{"formula": "InGa5AsSb5", "sg": "Cm", "xc": "r2SCAN", "enthalpy of formation [eV per atom]": -0.24}
{"formula": "(112̄0) AlB2-type yttrium diboride surface", "case": "film thickness 6.5 Å", "xc": "PBEsol", "work function [eV]": 2.84}
{"formula": "HfNbC₂", "case": "(112̄0) surface slab, around 8 Å thick, {110} surface in the parent cubic setting, substitutional W on the outermost Nb sites", "xc": "PBEsol", "computed Eg [eV]": 0.00}
{"formula": "zinc-blende gallium phosphide", "sg": "F4̄3m", "case": "neutral Ga vacancy, Ga-rich limit, 32-atom supercell", "xc": "MACE-MPA-0+D3(BJ) (machine-learned potential)", "E_f [eV]": 2.67}
{"formula": "GeCr₂SiSe₆", "case": "In replacing Si in a sheet, 1 out of 4", "xc": "PBE", "remark": "doubtful", "valence band maximum below the vacuum level [eV]": 5.48}
{"formula": "orthorhombic silver aluminum selenide", "sg": "I2₁2₁2₁", "case": "Cd replacing Ag, (100)-oriented, in-plane biaxial strain of -1.5%, 1 of 8 sites doped", "xc": "PBE", "substitutional energy [eV]": 0.61}
{"formula": "triclinic PdBiSb", "sg": "P1̄", "xc": "PET-OMat-S (machine-learned potential)", "lowest optical-branch frequency at the BZ center (negative for an imaginary mode) [cm^-1]": 51.70}
{"formula": "NbS2", "case": "Cl substituting for S in a sheet, 1 in 24", "xc": "PBEsol", "work function [eV]": 5.51}
{"formula": "BiSb₇S₆Se₆", "case": "two-dimensional structure", "xc": "PET-OMat-S (machine-learned potential)", "remark": "doubtful: it includes the strain energy of another functional's geometry", "mixing energy relative to isostructural Bi₄S₃Se₃ and Sb₄S₃Se₃ sheets [meV/atom]": -0.925}
{"formula": "orthorhombic Al₄ZrTiO₁₀", "sg": "Amm2", "xc": "LDA", "remark": "doubtful: the cell and its end members may not have kept one structure", "E_mix (ref. Al₂TiO₅ and Al₂ZrO₅, both Cmcm) [meV/atom]": 3.445}
{"formula": "chalcopyrite magnesium silicon arsenide", "xc": "PBEsol+D3(BJ)", "computed Eg [eV]": 1.11, "measured": "band gap 1.83 eV"}
{"formula": "Ga2NP", "sg": "P3m1", "case": "S substituting for P, 1 in 9", "xc": "LDA", "DOS within ~0.4 eV of EF [states/eV per atom]": 0.062}
{"formula": "(112̄0) rhombohedral NaAlSSe surface", "sg": "R3m", "case": "film thickness 5.4 Å", "xc": "PBE", "valence band maximum below the vacuum level [eV]": 4.55}
{"formula": "Ga₂TeS", "case": "two-dimensional structure", "xc": "PBE", "enthalpy of formation [eV per atom]": -0.48}
{"formula": "Hg2SSe", "sg": "P3m1", "case": "neutral Hg-on-Se antisite, under -3% of biaxial strain in the (0001) plane, 36-atom cell, from the pure elements", "xc": "MACE-MPA-0 (machine-learned potential)", "E_f [eV]": 1.40}
{"formula": "(112̄0) trigonal AlYO₃ surface", "sg": "P3m1", "case": "film thickness 8.3 Å", "xc": "HSE06@PBE", "valence band maximum below the vacuum level [eV]": 5.93}
{"formula": "Ga5AlPAs5", "sg": "P3m1", "case": "Te substituting for As (site 4 of 5), 20% Te", "xc": "WC", "computed gap between the highest occupied and lowest unoccupied levels [eV]": 0.000}
{"formula": "orthorhombic LiZn", "sg": "Cmmm", "xc": "PW91", "mean atomic volume [Å³ per atom]": 14.7, "measured": "LiZn (Fd-3m): volume 15.14 Å³/atom (diffraction)"}
{"formula": "tetragonal MnCoAs", "sg": "P4/nmm", "xc": "PET-OMat-S (machine-learned potential)", "mean atomic volume [Å³ per atom]": 13.3}
{"formula": "rhombohedral InGaTe₂", "sg": "R3̄m", "case": "Zn replacing In, 1 out of 7", "xc": "r2SCAN", "DOS within ~0.4 eV of EF [states/eV per atom]": 0.312}
{"formula": "hexagonal VWSi", "sg": "P6̄2m", "xc": "PET-OMat-S (machine-learned potential)", "Hill shear modulus [GPa]": 94.38, "VRH Young's modulus [GPa]": 247.2, "elastic stiffness coefficient c11 [GPa]": 361.0, "elastic stiffness coefficient c12 [GPa]": 171.8, "elastic stiffness coefficient c13 [GPa]": 144.1, "elastic stiffness coefficient c33 [GPa]": 312.8}
{"formula": "orthorhombic Cs₂LiVS₄", "sg": "Fddd", "xc": "PBE", "mean atomic volume [Å³ per atom]": 31.9, "measured": "volume 29.98 Å³/atom (diffraction)"}
{"formula": "triclinic GaAlP₂", "sg": "P1", "case": "neutral Ga vacancy (site 2 of 2), supercell of 32 atoms", "xc": "PBEsol", "remark": "doubtful", "net μ_spin per cell [μB]": 1.009}
{"formula": "rhombohedral Pb₅SeTe₄", "sg": "R3̄m", "case": "Al replacing Pb (site 1 of 3), Al doping level: 20%", "xc": "PBEsol", "a-axis lattice constant [Å]": 4.323, "unit-cell parameter c [Å]": 55.83, "average distance from the dopant site to its 6 nearest neighbors [Å]": 2.921, "relative change in volume per atom [%]": -6.609}